Calculated properties

BaV<sub>2</sub>PdO<sub>8</sub> (space group P-3) ((11-20) biaxial strain, ε = +1%) was studied in DFT-PBEsol (remark: without LO-TO splitting), where its highest optical phonon frequency at Γ equals 928 1/cm.
Within PET-OMAD-S+D3(BJ) (machine-learned potential), Li<sub>2</sub>TlGaTe<sub>4</sub> (space group I-4) is found to have a lowest optical-branch frequency at the BZ center (negative for an imaginary mode) of 31.17 1/cm.
Within DFT-r2SCAN, Pd<sub>2</sub>GeSb (space group Pmc2<sub>1</sub>) (lattice parameters set to Rh<sub>2</sub>GeSb values) is found to have an electron-phonon coupling constant λ of 0.589 and a conduction-electron mean free path at 300 K of 5.376 nm.
Within DFT-PBEsol, AgAlSiSe<sub>4</sub> (space group I-4) is found to have a V/N of 24.6 Å^3/atom.
TiMo<sub>5</sub>Pt<sub>2</sub> (space group P-4m2) was studied in PET-OMat-S (machine-learned potential), where its B<sub>0</sub> equals 233 GPa.
Within r2SCAN+D3(BJ), ZrSnTe<sub>4</sub> (space group P2/m) is found to have a V/N of 32.3 Å^3/atom.
Cd<sub>5</sub>OTe<sub>4</sub> (space group I-4m2) was studied in DFT-HSE06, where its theoretical smallest valence-to-conduction band gap at the same k-point equals 1.263 eV.
Within DFT-r2SCAN, Ir<sub>3</sub>NiSi<sub>2</sub> (space group P-4m2) is found to have a unit-cell edge length a of 3.914 angstrom, a cell length c of 5.549 angstrom, a D<sub>calc</sub> of 13.51 g/cc, an average nearest-neighbor distance of 2.397 angstrom and an average nearest-neighbor distance around Ir (CN = 4) of 2.401 angstrom.
Within mBEEF, Mg<sub>2</sub>CdHgS<sub>2</sub>Se<sub>2</sub> (space group Pmm2) (remark: doubtful) is found to have a directional harmonic mean hole mass ⟨1/m<sub>h</sub>*⟩⁻¹ of 0.489 m_0.
double perovskite Ba<sub>2</sub>LuBiO<sub>6</sub> was studied in DFT (LDA), where its formation energy from the elements equals -2.78 eV atom⁻¹.
Experimentally, ZnS (P63mc) has a volume of 19.78 Å³/atom (16-layer polytype, diffraction). Within r2SCAN+D3(BJ)-ATM, ZnS (space group P63mc) is found to have a V/N of 19.4 Å^3/atom.
FeNiP (space group P-62m) (+5.4% shear deformation between [11-20] and [0001]) was studied in vdW-DF-C09, where its magnetic moment equals 0.42 Bohr magnetons per atom.
Within MACE-MPA-0+D3(BJ) (machine-learned potential), Zn<sub>2</sub>GeTe<sub>4</sub> (space group I-42m) (ε_[100] = -0.75%, uniaxial) is found to have a V/N of 29.7 Å^3/atom.
Within DFT-HSE06, Ti4PdPt3Ge4 (space group P-43m) is found to have a theoretical bandgap of 1.37 eV.
Within WC, Li<sub>2</sub>MgCl<sub>4</sub> (space group Cmmm) is found to have an electron band mass of 0.38 m_0.
CuNbO3 (space group C2/m) (-1.5% biaxial strain in the (100) plane) was studied in DFT-r2SCAN (remark: without LO-TO splitting), where its highest optical phonon frequency at Γ equals 882 1/cm.
When Cu2ZnSiS4 (Pmn21) is measured, the volume is 18.26 Å³/atom (296 K, diffraction). copper zinc silicon sulfide (Cu<sub>2</sub>ZnSiS<sub>4</sub>) (space group Pmn2<sub>1</sub>) was studied in DFT-PBEsol, where its V/N equals 17.5 Å^3/atom.
Within MACE-MPA-0 (machine-learned potential), BeHg<sub>4</sub>SSe<sub>4</sub> (space group R3m) (remark: without LO-TO splitting) is found to have a highest optical phonon frequency at Γ of 497 1/cm.
Within DFT-PBEsol, ordered AlAs<sub>0.5</sub>Sb<sub>0.5</sub> (space group R-3m) is found to have a V/N of 20.5 Å^3/atom.
TiSnTe<sub>4</sub> (space group P3m1) was studied in DFT (LDA), where its V/N equals 27.5 Å^3/atom.
Nb<sub>3</sub>CN<sub>2</sub> (space group P-62m) was studied in PET-OMAD-S (machine-learned potential), where its lowest optical-branch frequency at the BZ center (negative for an imaginary mode) equals 217.5 1/cm.
As measured, unstrained In2Te5 (C2/c) has a volume of 35.19 Å³/atom (diffraction). diindium pentatelluride (In<sub>2</sub>Te<sub>5</sub>) (space group I4/m) ((001) biaxial strain, ε = -4.5%) was studied in DFT-HSE06, where its V/N equals 33.2 Å^3/atom.
In the lab, SiSe2 (Ibam) shows a volume of 28.28 Å³/atom (diffraction). Within r2SCAN+D3(BJ), silicon diselenide (SiSe<sub>2</sub>) (space group Ibam) (remark: doubtful: it relaxed to a cell whose proportions differ from the given one's by over 8%) is found to have a V/N of 28.0 Å^3/atom.
Nb<sub>3</sub>Co<sub>2</sub>Al<sub>3</sub> (space group P-62m) was studied in PET-OMat-S (machine-learned potential), where its V/N equals 15.6 Å^3/atom.